Task: estimate the r2SCAN result for monoclinic Bi4Ti3O12.
Answer: density 7.94 g/cm³, energy above competing phases -17 meV/atom and cohesive energy 5.30 eV/atom
Measurements on Bi4Ti3O12 (phase not stated) find a density of 7.85 g/cm³ (298 K, orthorhombic crystals).

Task: estimate the r2SCAN result for Sc2FeIr [Fm-3m, No. 225].
Answer: energy of formation -0.55 eV/atom

Task: estimate the TASK result for SiBCP [R3m, No. 160].
Answer: calculated excess of the least direct gap over the band gap in TASK 2.02 eV

Q: What does the study of adsorption in HSE06 (starting from r2SCAN's structures) give for the (10-10) surface of Hf2WC3 [P63/mmc]?
A: The adsorption energy of H by HSE06 is -1.00 eV, the adsorption energy of N by HSE06 is -1.27 eV and the adsorption energy of H less that of N by HSE06 is 0.27 eV.

Q: What does r2SCAN+rVV10 give for RbY4TaO9 [P21/m]?
A: The shear modulus is 68 GPa and the Young's modulus is 174 GPa.

Q: What does PBEsol give for Y3OsC [Cmcm, No. 63]?
A: The volume is 20.3 Å³/atom.

Task: estimate the PBEsol result for Cu8TiTe4I4 [F-43m, No. 216].
Answer: energy of formation -0.19 eV/atom

Q: What does r2SCAN give for CaHf2ZrN4 [R-3m, No. 166]?
A: The volume is 12.4 Å³/atom.

Q: What does HSE06 give for MgSnF4 [C2, No. 5]?
A: The calculated least direct gap is 4.48 eV.

Task: estimate the r2SCAN result for NbGe2 [I4/mmm, No. 139] (non-spin-polarized).
Answer: density 8.10 g/cm³, cohesive energy 4.96 eV/atom and states at Fermi level 0.288 per eV per atom
When NbGe2 (CrSi2 type, P6222) is measured, the density is 8.295 g/cm³ (X-ray density).

Task: estimate the r2SCAN result for Be3NbN3 [P-6m2, No. 187].
Answer: volume 7.9 Å³/atom

Task: estimate the r2SCAN result for a neutral vacant N site in SrLa2W2ReN9 [P-1, No. 2].
Answer: change of the net moment by a vacancy 1 μB

Task: estimate the r2SCAN result for a neutral vacant N site in B13C3N12 [P-3m1, No. 164] (N-rich).
Answer: defect formation energy 6.41 eV

Task: estimate the r2SCANh result for CaCeY7Mn7O24 [P1].
Answer: energy of formation -3.07 eV/atom

Task: estimate the PET-MAD result for the (001) surface of RbRa27In24OSe19 [Cm].
Answer: adsorption energy of whole H2 by a learned potential, which relaxed the structures -0.10 eV

Q: What does r2SCAN give for NaFe12As6 [P-31m, No. 162]?
A: The net moment is 1.61 μB/atom.

Task: estimate the r2SCAN result for Ag3Ti4S8 [R3m, No. 160].
Answer: density 4.40 g/cm³, energy above competing phases 47 meV/atom and cohesive energy 4.55 eV/atom

Task: estimate the r2SCAN result for Zn5InTe6 [R3m].
Answer: bulk modulus 46 GPa

Task: estimate the r2SCAN result for Sc11ThN12 [P4/mmm, No. 123].
Answer: surface energy of the lowest termination of the easiest face 0.52 J/m²

Q: What does r2SCAN give for Y2O3 [Pbcn, No. 60]?
A: The volume is 14.1 Å³/atom.
In experiments on Y2O3 (Ia-3), the volume is 15.07 Å³/atom (298 K, diffraction).

Q: What does r2SCAN give for CaY5Al2 [I4/mmm, No. 139]?
A: The volume is 27.9 Å³/atom.

Task: estimate the r2SCAN result for TlBa2ReO6 [C2/m, No. 12].
Answer: energy of formation -2.29 eV/atom

Task: estimate the r2SCAN result for LiCu5As2S8 [Pm].
Answer: density 4.12 g/cm³, energy above competing phases 20 meV/atom and cohesive energy 3.54 eV/atom

Q: What does r2SCAN give for the (116) face of Ac5Ni6Rh4B10C5 [I-4m2, No. 119] (non-spin-polarized)?
A: The surface energy is 1.34 J/m2.

Task: estimate the r2SCAN+rVV10 result for PbTiI6 [P-31c, No. 163].
Answer: shear modulus 7 GPa and Young's modulus 17 GPa

Q: What does DD-r2SCANH with spin-orbit coupling give for Be3WN4 [I-42m]?
A: The calculated band gap is 4.71 eV.

Q: What does r2SCAN give for K12Pd3Pt(HSO3)4(SO3)4Cl8 [P1, No. 1]?
A: The net moment is 0.00 μB/atom.

Task: estimate the rev-vdW-DF2 result for Bi2Te2S [P-3m1, No. 164].
Answer: energy of formation -0.30 eV/atom

Q: What does r2SCAN+rVV10, against HSE06's band edges give for a H interstitial in K2Au2TiTe4 [C222, No. 21]?
A: The defect's deepest level, from the nearer band edge is 0.57 eV, the defect's donor level, below the conduction-band bottom is 0.79 eV, the defect's acceptor level, above the valence-band top is 0.57 eV and the formation energy of interstitial H⁺ at the valence-band top is 1.40 eV.

Task: estimate the r2SCAN result for BaZn(CN2)2 [I-42d].
Answer: bulk modulus 57 GPa

Task: estimate the PBEsol result for the (151) face of Pd5Au4Al [Cmmm, No. 65].
Answer: work function 5.20 eV

Q: What does HSE06+D3 give for MnGeSb2 [I-42d, No. 122]?
A: The calculated least direct gap is 1.59 eV and the density is 5.35 g/cm³.